Computed values

MACE-MPA-0 (machine-learned potential) predicts that Sc<sub>2</sub>Ti<sub>2</sub>O<sub>7</sub> [Fd-3m] has a volume of 10.9 Å³ per atom.
PBEsol gives CaMgCo<sub>2</sub>Si<sub>2</sub> [P-3m1] (external pressure of 3 GPa) a volume of 15.3 Å³ per atom.
PET-OMat-S (machine-learned potential) gives TiRuPd<sub>2</sub>Si<sub>5</sub> [P3m1] a volume of 16.1 Å³ per atom.
r2SCAN gives SnCdTeSe [P4/mmm] (external pressure of 3 GPa) a volume of 26.3 Å³ per atom.
LDA gives Ne [Im-3m] (biaxial ε<sub>∥</sub> = +3%, (001) plane) a volume of 14.0 Å³ per atom.
rVV10 predicts that MnIrCoAl [P4/nmm] (+2.4% axial strain in the [001] direction) has a volume of 13.2 Å³ per atom.
HSE06 gives BeSe2 [Pnnm] a volume of 17.5 Å³ per atom.
SevenNet-l3i5 (machine-learned potential) predicts that CsUZrTe5 [Pmma] has a volume of 36.5 Å³ per atom. As measured, CsUZrTe5 (Pmma) has a volume of 34.21 Å³/atom (153 K, diffraction).